{"compound": "GeGa2Te4", "space_group": "I-4m2", "method": "PET-MAD-S 1.6 (machine-learned potential)", "formation energy from the elements [eV per atom]": -0.06}
{"compound": "Ti3CaBa2O9", "space_group": "#65", "method": "MACE-MPA-0 (machine-learned potential)", "formation energy from the elements [eV per atom]": -3.22}
{"compound": "NbAg3S4", "space_group": "#215", "method": "AM05+U", "lowest optical-branch frequency at the BZ center (negative for an imaginary mode) [cm⁻¹]": 52.66}
{"compound": "ferroelectric NbLiO3", "space_group": "#161", "expt.": "a = 5.147, c = 13.856 Å (298 K, stoichiometric composition, X-ray diffraction), density = 4.7 g/cm³ (point group 3m, single crystal)", "method": "DFT-PBE", "lattice parameter a [Å]": 5.186, "c lattice constant [Å]": 14.00, "density [g/cm^3]": 4.517, "⟨dNN⟩ [Å]": 1.924, "closest interatomic contact involving niobium [Å]": 1.885}
{"compound": "MgAu2Al", "space_group": "P63/mmc", "system": "-1% uniaxial strain along [0001]", "method": "DFT-PBE", "V/N [Å^3/atom]": 18.3}
{"compound": "Al8Cr4Dy", "space_group": "#139", "method": "DFT-PBE", "V/N [Å^3/atom]": 15.5}
{"compound": "GaIn3Pt2", "space_group": "#115", "system": "+1% uniaxial strain along [100]", "method": "MACE-MPA-0 (machine-learned potential)", "strain-induced change in total energy [meV/atom]": 0.479, "uniaxial stress (tension positive) [GPa]": 0.724}
{"compound": "TiSiO4", "space_group": "#3", "system": "+3% biaxial strain in the (100) plane", "method": "DFT-PBEsol", "lattice parameter a [Å]": 5.794, "lattice parameter b [Å]": 5.492, "c lattice constant [Å]": 9.517, "density [g/cm^3]": 2.302, "⟨dNN⟩ [Å]": 1.678, "distance from oxygen to the closest atom in its first coordination shell [Å]": 1.625}
{"compound": "ZnO", "space_group": "#216", "expt.": "ZnO (P63mc): Poisson's ratio = 0.351 (ceramic, 298 K, 0.5% porosity), longitudinal speed of sound = 6.4 km/s (300 K), Debye temperature = 419 K (298 K, from elastic constants, sound velocities); ZnO (zincite, P63mc): transverse speed of sound = 2.95 km/s", "method": "DFT-PBE", "VRH Poisson's ratio": 0.359, "longitudinal sound speed in the polycrystalline material [km/s]": 5.799, "aggregate shear-wave velocity VS [km/s]": 2.721, "θD from the mean sound velocity [K]": 394.8}
{"compound": "GaAlIn4Te6", "system": "freestanding sheet", "method": "HSE06@PBE", "theoretical minimum direct energy gap [eV]": 2.288}
{"compound": "HfLi8O6", "space_group": "#148", "system": "+3.6% biaxial strain in the (0001) plane, other dimensions held", "method": "DFT-r2SCAN", "theoretical band gap [eV]": 5.84}
{"compound": "SrCaCd4As4", "space_group": "C2/m", "method": "DFT-PBEsol", "formation energy from the elements [eV per atom]": -0.60}
{"compound": "Mg2ZnO3", "space_group": "P-3m1", "system": "+2% uniaxial strain along [0001]", "method": "DFT-PBE", "εs": 16.6}
{"compound": "hcp Zr", "system": "-1.2% biaxial strain in the (0001) plane", "expt.": "unstrained Zr (P63/mmc): volume = 23.28 Å³/atom (diffraction)", "method": "DFT-r2SCAN", "V/N [Å^3/atom]": 23.2}
{"compound": "fcc Sn", "method": "LDA+SOC", "density of states within about 0.2 eV of the Fermi energy [states/eV per atom]": 0.521, "average electron speed at the Fermi level [10⁵ m/s]": 14.90}
{"compound": "MoSnLi2O6", "space_group": "#148", "system": "-1.5% biaxial strain in the (0001) plane", "method": "DFT-HSE06", "theoretical band gap [eV]": 3.79}